Computed values

Crystal & Symmetry & System & Theory & Average volume per atom [A^3/atom] & measured \\
\hline
Li$_3$YSb$_2$ & #164 & - & WC & 20.8 & - \\
YIr$_2$B$_2$ & #70 & - & r²SCAN & 14.6 & volume 14.40 Å³/atom (diffraction) \\
V$_4$CN$_3$ & #10 & - & BEEF-vdW & 8.7 & - \\
Pb2SSe & I-42d & - & PET-OMat-S (machine-learned potential) & 38.5 & - \\
In$_2$Ga$_2$P$_3$As & #42 & - & HISS & 23.1 & - \\
LaY$_3$O$_4$Br$_2$I$_2$ & #107 & - & HSE06+D3(BJ) & 21.3 & - \\
Zr$_4$ZnC$_2$Sb & #187 & - & PBEsol & 17.0 & - \\
VRu3 & P63/mmc & - & vdW-DF-C09 & 13.3 & - \\
Ti2Pt2Ni2InAl & P-4m2 & -1% uniaxial strain along [001] & PBEsol & 14.4 & - \\
VAu$_5$ & #10 & biaxially strained by +0.75% in the (001) plane & HSE06 & 17.5 & - \\
YAlO3 & Pnma & - & PET-MAD-S 1.6 (machine-learned potential) & 10.2 & YAlO3 (P63/mmc): volume 12.34 Å³/atom (diffraction) \\
HfSnSe$_2$Te$_2$ & #164 & under uniaxial strain of -3.6% in the [0001] direction & r2SCAN+D3(BJ) & 27.6 & - \\
Mg2Sn2GeO8 & C2 & - & mBEEF & 11.7 & - \\
Ag2InBS4 & I-4 & - & GAM & 21.5 & - \\
SrMg$_2$P$_2$ & #164 & - & LDA & 22.1 & - \\
LiMgGaO$_3$ & #44 & - & MACE-MPA-0+D3(BJ) (machine-learned potential) & 8.9 & - \\
CrAlF$_6$ & #148 & - & HSE12s & 11.7 & - \\
CuGePS & R3m & - & LDA & 18.2 & - \\
CsCd4P2As & P4/mmm & - & r²SCAN & 27.0 & - \\
dimolybdenum carbide & #164 & - & HSE06 & 12.2 & - \\
Zn5S2Se3 & I-4m2 & - & LDA & 20.5 & - \\
CaMg$_2$Ag$_3$ & #123 & - & rMS-RPBEl & 20.9 & - \\
lutetium oxide & #148 & - & PBEsol & 14.2 & Lu2O3 (I213): volume 14.02 Å³/atom (diffraction) \\
Cd$_2$OSe & #122 & - & PBEsol & 21.2 & - \\